Calculated properties

* α-V2O5 (space group Pmmn), +3% uniaxial strain along [010]: MACE-MPA-0 (machine-learned potential) (remark: doubtful: it relaxed to a cell whose proportions differ from the given one's by over 8%) volume per atom 14 Å^3/atom; vs observed: unstrained V2O5 (Pmmn): volume = 12.80 Å³/atom (292 K, diffraction)
* Hf2SSe3 (space group P-3m1): r²SCAN (remark: doubtful: it includes the strain energy of another functional's geometry) formation energy -1.6 eV per atom
* Pd2Si (space group #189): PBEsol lowest ω_opt(Γ) (< 0 if imaginary) 48.41 1/cm
* Sr2SiO4 (space group #139): AM05 effective mass of electrons 0.53 mₑ
* ZnMoN2 (space group #194): WC (remark: doubtful: the gap is so narrow that the bands may be inverted) harmonic average of the effective mass of holes over crystal directions 0.804 mₑ
* ordered Nb0.5Ta0.5Al5 (space group #149): r²SCAN volume per atom 16 Å^3/atom
* ZnSnO3 (space group #12): r²SCAN (remark: doubtful) harmonic average of the effective mass of holes over crystal directions 2.963 mₑ
* GaAl2BSb4 (space group #160): PBEsol (remark: without LO-TO splitting) highest Γ-point phonon frequency 538 1/cm